Calculated properties

Mo₂S₃Se in P3m1, S_Mo⁰ (next to 6 S), supercell size: 24 atoms; LDA; largest on-site spin moment 0.000 μB
CuGaInO₄ in R3m; HSEsol; largest on-site spin moment 0.775 μB
O'3-NaNiO₂ in C2/m; r2SCAN; largest on-site spin moment 0.848 μB; vs measured: ordered moment = 1 μB (monoclinic Jahn-Teller distorted layered structure, powder, for Ni, neutron diffraction)
Pr2InGe2 in P4/mbm; PBEsol; largest on-site spin moment 2.014 μB